Calculated properties

With DFT (PBE), we obtain for a sheet of PbZnSe2 (isotropic in-plane strain of +4.5%) (remark: doubtful) an IP of 6.1 eV. Calculations on SrAl2ZrO6 (space group I-42m) (at a pressure of 2.5 GPa) with DFT (PBEsol) yield a V/N of 10 Å³ per atom. Calculations on SrMg2CO (space group P3m1) (-2.4% biaxial strain in the (10-10) plane) with HSE06 hybrid DFT (remark: doubtful: the step to a band edge, which was taken from another method's bands, may not hold here) yield a calculated band gap of 0.0 eV. Calculations on WSi2 (space group P6/mmm) with r2SCAN meta-GGA yield a DOS within ~0.2 eV of E_F of 0.397 states/eV per atom and a relative energy E_rel (reference: P6222 structure) of 667.5 meV atom⁻¹. With DFT (PBEsol), we obtain for Pb5C4Ge (space group R3m) a density of 9.296 g/cm3, a nearest-neighbor distance averaged over all atoms of 2.330 angstrom, a lattice parameter along the a axis of 3.819 angstrom, a unit-cell parameter c of 49.09 angstrom and a d_avg (Pb site to first-shell neighbours) of 2.314 angstrom. With DFT (PBEsol), we obtain for MgCu2 (space group I4/mmm) a DOS within ~0.2 eV of E_F of 0.316 states/eV per atom and a ⟨v_F⟩ of 10.49 10⁵ m/s. With GFN1-xTB (tight binding), we obtain for MgZnGa4O8 (space group F-43m) ((110) plane strained biaxially by +2.4%) an E(ε) − E(0) of 6.785 meV atom⁻¹ and a half-trace of the in-plane stress tensor (compression negative) of 3.888 GPa. Calculations on NaLaBiI (space group P4/mmm) with rev-vdW-DF2 (remark: doubtful: it includes the strain energy of another functional's geometry) yield a ΔE_f of -1.2 eV per atom. With PBE+D3(BJ), we obtain for PtS2 (space group P-3m1) ((0001) plane strained biaxially by +1.6%) (remark: without LO-TO splitting) a highest-frequency Γ mode without LO–TO splitting of 327 1/cm. As measured, PtS2 (P-3m1) has a highest zone-centre phonon of 343 cm⁻¹ (film, Raman). With PBE+D3(BJ), we obtain for ZrCl3 (space group P63/mcm) ((11-20) plane strained biaxially by -1%) a (11-20) out-of-plane strain of 0.478 %. Calculations on Cd2OS (space group P3m1) with DFT (PBEsol) yield a V/N of 20 Å³ per atom. With MACE-MPA-0 (machine-learned potential), we obtain for Y2CoMnO6 (space group P-6m2) a B_0 of 145 GPa. Calculations on CsNaLi2Cl6 (space group P4/mmm) (at 4.5 GPa) with DFT (PBEsol) yield a V/N of 20 Å³ per atom. Calculations on MoReS4 (space group P-6m2) (on the lattice of MoReSe4) with DFT (PBE) yield a DOS within ~0.2 eV of E_F of 0.482 states/eV per atom. With DFT (PBE), we obtain for ScNbO4 (space group P-4m2) (remark: doubtful: it includes the strain energy of another functional's geometry) a ΔE_f of -3.0 eV per atom. Calculations on ZrGeO4 (space group P-4m2) with rigid-ion Morse (force field) (remark: without LO-TO splitting) yield a highest-frequency Γ mode without LO–TO splitting of 1000 1/cm. As measured, ZrGeO4 (I41/a) has a highest zone-centre phonon of 802 cm⁻¹ (powder, Raman spectroscopy). Calculations on VWN2 (space group Pmm2) with PET-OMat-S (machine-learned potential) (remark: without LO-TO splitting) yield a highest-frequency Γ mode without LO–TO splitting of 632 1/cm. With PET-OMAD-S (machine-learned potential), we obtain for GaTaC2 (space group P63mc) a c44 of 42.80 GPa, a Hill-averaged Poisson ratio of 0.339, a v_L (polycrystal) of 5.353 km s⁻¹, a transverse elastic wave velocity in the polycrystal of 2.641 km s⁻¹ and a Debye temperature from elastic wave velocities of 372.0 K. With PET-OMat-S (machine-learned potential), we obtain for KEuPd5Cu5 (space group Cmm2) a ΔE_f of -0.2 eV per atom. Calculations on VCuI2F (space group P2/m) (cell parameters taken from VCuBr2F) with HSE03 yield a magnetic moment per atom of 0.0 μB/atom. With PET-OMAD-S (machine-learned potential), we obtain for Ge3Si5C4 (space group Pm) ((100) plane strained biaxially by +1.6%) a V/N of 14 Å³ per atom. With PBE0@PBE, we obtain for Ga3AlN4 (space group P3m1) a calculated smallest direct gap of 4.318 eV. In experiments on Ga3AlN4 (alloy, P63mc), the band gap is 3.95 eV (film, 106 nm, 300 K, spectroscopic ellipsometry). Calculations on Bi3SbTe6 (space group R3m) (-2.4% biaxial (0001) strain at constant perpendicular cell length) with PBE+D3(BJ) yield an E(ε) − E(0) of 12.08 meV atom⁻¹ and a half-trace of the in-plane stress tensor (compression negative) of -2.566 GPa. With rev-vdW-DF2, we obtain for InBN2 (space group R32) (at 4 GPa) a lattice parameter along the a axis of 5.097 angstrom, a unit-cell parameter c of 19.25 angstrom, a density of 5.302 g/cm3, a nearest-neighbor distance averaged over all atoms of 1.621 angstrom, a minimum first-shell distance around N of 1.413 angstrom and a longest N–X distance (X = first-shell neighbor) of 1.536 angstrom.